Calculated properties

compound  space group  case  lab value  theory  remark  result
AgHg2GaS4  I-42m, no. 121  -  -  DFT-r2SCAN  -  a-axis lattice constant 5.841 angstrom; c 11.13 angstrom; theoretical density 6.186 g/cm3; nearest-neighbor distance averaged over all atoms 2.392 angstrom
Pt2IrCu3  P4/mmm, no. 123  -  -  DFT-PBEsol  without LO-TO splitting  highest-frequency Γ mode without LO–TO splitting 246 cm⁻¹
B20 RuSi  -  -2% isotropic strain within the (111) plane  -  PET-MAD-S 1.6 (machine-learned potential)  -  frequency of the lowest Γ-point optical mode (negative values denote imaginary frequencies) 131.3 cm⁻¹
Pd2Ag3  R-3m, no. 166  -  -  DFT (LDA)  doubtful: it includes the strain energy of another functional's geometry  E_f -0.01 eV/atom
Hf3S2SeTe3  R3, no. 146  -1% isotropic strain within the (0001) plane  -  rVV10  -  frequency of the lowest Γ-point optical mode (negative values denote imaginary frequencies) 59.94 cm⁻¹
Ni4CuAl3  P4/mmm, no. 123  -  -  r2SCAN+rVV10  doubtful: it includes the strain energy of another functional's geometry  E_f -0.52 eV/atom
CdN6  C2, no. 5  at p = 10 GPa  -  HLE17  -  calculated bandgap 2.09 eV
Pb4Hg2S3Se3  C2/m, no. 12  -  -  DFT-PBEsol  -  mean density of states in a window of roughly ±0.4 eV centred on EF 0.158 states/eV per atom
Ti6O  P-31m, no. 162  -1% [11-20] uniaxial strain  -  CHGNet 0.3.0 (machine-learned potential)  -  frequency of the lowest Γ-point optical mode (negative values denote imaginary frequencies) -112.9 cm⁻¹
Pb4STe3  R3m, no. 160  -  -  DD-PBE0+SOC  -  calculated bandgap 0.70 eV
Y3Sc2InN6  C2/m, no. 12  -  -  r2SCAN+D3(BJ)-ATM  -  mean atomic volume 13.2 Å3/atom
half-Heusler MgCuSb  -  -  volume 19.55 Å³/atom (diffraction)  rSCAN  -  mean atomic volume 19.7 Å3/atom
Cs2AgPBr6  Fm-3m  -  -  MGGAC  -  mh* (harmonic average over directions) 0.392 m_0
Sr3OTe2  P-3m1  -  -  mBEEF  -  E_f -2.05 eV/atom
NiSi2  P4/mmm, no. 123  -  -  PBEsol+DMFT  -  largest lasting magnetic moment of any d shell in the paramagnetic regime 0.042 μ_B; largest instantaneous d-electron local moment 0.953 μ_B; ratio of the quasiparticle effective mass to the band mass 1.064
Ge3S4Se2  C2/m, no. 12  -  -  r2SCAN+D3(BJ)  -  theoretical density 4.449 g/cm3; nearest-neighbor distance averaged over all atoms 2.421 angstrom; a-axis lattice constant 13.50 angstrom; b-axis lattice constant 3.476 angstrom; c 8.449 angstrom; β (conventional cell) 108.4 deg
θ-Al2O3  C2/m, no. 12  under biaxial strain of +2% in the (001) plane, other dimensions fixed  unstrained Al2O3 (θ, C2/m): band gap 7.4 eV  DFT-HSE06  -  calculated bandgap 6.22 eV
Cs3PS3  R3m, no. 160  +0.75% [1-100] uniaxial strain  -  DFT-HSE06  -  calculated bandgap 3.31 eV
BaSnF6  Fm-3m, no. 225  +1.6% isotropic strain within the (001) plane  -  PBEsol+D3  -  mean atomic volume 24.3 Å3/atom
CaPt2BP  I4mm  -  -  DFT-PBEsol  -  ρ0 × λ (∥ c) 12.33 10⁻¹⁶ Ω m²
CuV2O6  P-1, no. 2  +0.5% [001] uniaxial strain  -  r2SCAN+rVV10  -  calculated bandgap 1.48 eV
LaNi3ZnAl  P2/m, no. 10  -  -  DFT-PBEsol  -  mean density of states in a window of roughly ±0.2 eV centred on EF 0.764 states/eV per atom; modulus of rigidity (Hill average) 47.82 GPa; Young's modulus E in the Hill approximation 126.9 GPa; Drude ħω_p (rms average over x, y and z) 4.195 eV; orientation-averaged ρλ product 11.66 10⁻¹⁶ Ω m²; polycrystalline Poisson's ratio ν (Hill average) 0.327
Ca3CdF8  Pm-3m, no. 221  -  -  DFT-HSE06  -  mean atomic volume 13.6 Å3/atom
Co4HfNbSi4  Cmmm, no. 65  +1.6% [100] uniaxial strain  -  HSE12s  -  mean atomic volume 12.7 Å3/atom